Zn3SiO5 (P4/nmm), biaxial ε∥ = +0.5%, (001) plane; rigid-ion Morse (force field); volume per atom 10.4 Å³ per atom
TiSi4C5 (R3m), at 2 GPa; DFT-r2SCAN; directional harmonic mean hole mass ⟨1/mh*⟩⁻¹ 0.694 m_0
Ca6O4SeS (P-3m1); DFT-PBEsol; directional harmonic mean hole mass ⟨1/mh*⟩⁻¹ 0.552 m_0
rock-salt PbSe (Fm-3m), +1% biaxial strain in the (111) plane; PET-OMAD-S (machine-learned potential); lowest ω_opt(Γ) (< 0 if imaginary) 43.79 cm-1
Sn3As4 (P-43m); DFT (LDA); elastic stiffness c44 31.96 GPa; polycrystalline Poisson's ratio ν (Hill average) 0.275; isotropic aggregate VP 3.711 km/s; transverse elastic wave velocity in the polycrystal 2.068 km/s; Debye temperature ΘD from the average sound velocity 228.2 K
VReSe4 (P-6m2), in the WReSe4 lattice; PBE+D3(BJ); density of states N(E) averaged over approximately EF ± 0.2 eV 0.763 states/eV per atom; DOS spin polarization near EF -4.19 %; maximum site-projected spin moment 0.663 μ_B
Cd3ZnO4 (Cm); MACE-MPA-0 (machine-learned potential); heat of formation -1.23 eV/atom
InGaPSb (Pmm2), -1.2% biaxial strain in the (100) plane; DFT-r2SCAN; volume per atom 26.7 Å³ per atom
Ge9C (Cm); DFT-PBEsol; cell length a 12.77 angstrom; cell length b 3.864 angstrom; c-axis length 9.472 angstrom; calculated density 5.429 g cm⁻³; average nearest-neighbor distance ⟨dNN⟩ 2.279 angstrom; cell angle beta (conventional cell) 119.4 °
TiReS4, sheet; DFT-PBE; WF 5.79 eV
monoclinic Sr2ZnWO6, biaxial ε∥ = -1%, (001) plane; DFT (LDA); strain energy per atom 1.757 meV atom⁻¹; ⟨σ∥⟩ (tension positive) -2.057 GPa
Ga4Se3S (P3m1), +3.6% shear strain between [11-20] and [0001]; vdW-DF; me* 0.14 m_0
sphalerite ZnSe, biaxial ε∥ = -3%, (001) plane; MACE-MPA-0 (machine-learned potential); lowest ω_opt(Γ) (< 0 if imaginary) 196.7 cm-1
CaCdZn2O4 (Amm2); vdW-DF-C09; directional harmonic mean hole mass ⟨1/mh*⟩⁻¹ 0.642 m_0
InGa3As4 (P-43m), on the lattice of Al3InAs4; DFT-HSE06; theoretical E_gap 0.76 eV; vs measured: In0.25Ga0.75As (alloy, F-43m): band gap 1.18 eV (film, strained on GaAs, optical measurement)
Rb2TaNbO6 (P4/mmm); DFT-PBE (remark: doubtful: it includes the strain energy of another functional's geometry); heat of formation -2.46 eV/atom
In3GaSe4, sheet, +1.2% uniaxial strain in its plane, at right angles to a shortest lattice vector; PET-OMat-S (machine-learned potential); strain energy per atom 0.738 meV atom⁻¹; σ2D (uniaxial, tensile positive) 0.564 N/m
RbVO2 (P4/mmm); SCAN; density of states N(E) averaged over approximately EF ± 0.2 eV 0.740 states/eV per atom; mean magnitude of the group velocity on the Fermi surface 1.894 10⁵ m/s; DOS spin polarization near EF 100 %; maximum site-projected spin moment 2.499 μ_B
PbNb2O6 (R3), biaxial ε∥ = +0.5%, (0001) plane; DFT-r2SCAN; volume per atom 14.0 Å³ per atom; vs measured: unstrained PbNb2O6 (R3m): volume 13.62 Å³/atom (diffraction)
ZrMo5N6 (C2/m); SCAN; density of states N(E) averaged over approximately EF ± 0.4 eV 0.368 states/eV per atom
Mo5Ge3 (I4/mcm); DFT-PBE; density of states N(E) averaged over approximately EF ± 0.4 eV 0.682 states/eV per atom
In4Se3S (P-3m1), P-3m1-ordered, unlike-pair fraction 0%; PBE+D3(BJ); heat of formation -0.51 eV/atom
ScInO3 (P63/mmc); DFT-r2SCAN; volume per atom 12.8 Å³ per atom
MoVS4 (P-6m2), +3% biaxial strain in the (0001) plane; rev-vdW-DF2; density of states N(E) averaged over approximately EF ± 0.2 eV 0.332 states/eV per atom; DOS spin polarization near EF -51.82 %; maximum site-projected spin moment 0.730 μ_B; strain energy per atom 22.69 meV atom⁻¹; ⟨σ∥⟩ (tension positive) 6.788 GPa
W2MoSi6 (C222), +1% biaxial strain in the (001) plane, other dimensions held; DFT-PBEsol; strain energy per atom 4.267 meV atom⁻¹; ⟨σ∥⟩ (tension positive) 5.010 GPa
NaMgVO4 (Cmcm); PBE+U; net magnetic moment μ 0.00 μB/atom
K2BaMgP2O8 (P-3m1), biaxial ε∥ = -0.5%, (0001) plane; DFT-r2SCAN; strain component in the direction normal to (0001) 0.192 %
In6PAs4Sb (R3), +1% uniaxial strain along [1-100]; mBJ; theoretical lowest direct band-gap energy E_dir 0.377 eV
ReCl6 (R-3), -3% uniaxial strain along [0001]; WC; theoretical E_gap 0.00 eV
ScZnGaO4 (R3m), in the ScZnAlO4 lattice; DFT (LDA); directional harmonic mean hole mass ⟨1/mh*⟩⁻¹ 1.982 m_0
SnGeO4 (P21/c), biaxial ε∥ = +1.6%, (001) plane; DFT-PBE; volume per atom 10.7 Å³ per atom
half-Heusler ZrCoAs; PET-OMat-S (machine-learned potential); volume per atom 16.6 Å³ per atom